Simulation summary

- NiAs-type CrSe: r2SCAN meta-GGA Cr local moment 3.71 μB, Se local moment -0.10 μB [measured: ordered moment = 2.9 μB (powder, for Cr, in the basal plane, neutron diffraction)]